With HSE06+BSE, we obtain for trigonal sodium strontium scandium fluoride NaSrScF6 in P312 a binding energy of the lowest direct exciton of 3.478 eV, an energy of the lowest bright exciton of 6.236 eV and a refractive index at 589 nm with excitons of 1.515.
With HSE06+BSE, we obtain for rhombohedral scandium thallium indium chloride ScTl2InCl6 in R3 a binding energy of the lowest direct exciton of 0.547 eV, an energy of the lowest bright exciton of 3.193 eV and a refractive index at 589 nm with excitons of 2.333.
Calculations on Ag2CaSnCl6 in R3 with HSE06+BSE yield a binding energy of the lowest direct exciton of 1.018 eV, an energy of the lowest bright exciton of 3.796 eV and a refractive index at 589 nm with excitons of 2.091.
Calculations on theta-alumina with G0W0+BSE yield a binding energy of the lowest direct exciton of 0.718 eV, an energy of the lowest bright exciton of 7.229 eV and a refractive index at 589 nm with excitons of 1.699. In experiments on Al2O3 (R-3c), the exciton binding is 0.13 eV (from a model of the critical points, by vacuum ultraviolet spectroscopy). In experiments on Al2O3 (phase not stated), the refractive index is 1.77 (artificial alumina, 99.98% pure).
With HSE06+BSE, we obtain for monoclinic barium lanthanum tantalum oxide Ba2LaTaO6 in C2/m (remark: doubtful) a binding energy of the lowest direct exciton of 0.607 eV and a refractive index at 589 nm with excitons of 2.187.
With HSE06+BSE, we obtain for cubic rubidium hexafluorohafnate (Rb2HfF6) in Fm-3m a binding energy of the lowest direct exciton of 2.942 eV, an energy of the lowest bright exciton of 6.402 eV and a refractive index at 589 nm with excitons of 1.476.
With HSE06+BSE, we obtain for rhombohedral rubidium niobate (RbNbO3) in R3m (lattice fixed to that of KNbO3) a binding energy of the lowest direct exciton of 0.550 eV, an energy of the lowest bright exciton of 4.212 eV and a refractive index at 589 nm with excitons of 2.327.
Calculations on orthorhombic nitrogen (N) in Immm with HSE06+BSE yield a binding energy of the lowest direct exciton of 6.065 eV, an energy of the lowest bright exciton of 7.533 eV and a refractive index at 589 nm with excitons of 1.431. Experimentally, N2 (solid) has a refractive index of 1.22 (at 488 nm, 60 K).